| compound | space group | case | theory | remark | volume [Å^3/atom] | experimental value |
|---|---|---|---|---|---|---|
| YBrClI | P-1 | +0.5% uniaxial strain along [010] | MACE-MPA-0+D3(BJ) (machine-learned potential) | - | 30.6 | - |
| Ta2MoAs6 | C222 | - | PET-OMAD-S (machine-learned potential) | doubtful: it relaxed to a cell whose proportions differ from the given one's by over 8% | 16.2 | - |
| CoPt6Fe5 | #65 | at 5 GPa | SevenNet-0 (machine-learned potential) | - | 13.4 | - |
| RbTlAu2I4 | I222 | - | DFT-PBEsol | - | 37.6 | - |
| ScSb3Se4TeS | #6 | - | MACE-MPA-0+D3(BJ) (machine-learned potential) | - | 26.5 | - |
| Na2TlInBr4 | #74 | - | DFT-PBEsol | - | 30.5 | - |
| BiNbO4 (bismuth niobate) | #36 | +1% uniaxial strain along [010] | DFT (r2SCAN) | - | 14.0 | unstrained BiNbO4 (P-1): volume 13.55 Å³/atom (diffraction) |
| PdAuAg2Sn6 | #3 | +0.8% uniaxial strain along [100] | PET-OMat-S (machine-learned potential) | doubtful: it relaxed to a cell whose proportions differ from the given one's by over 8% | 24.1 | - |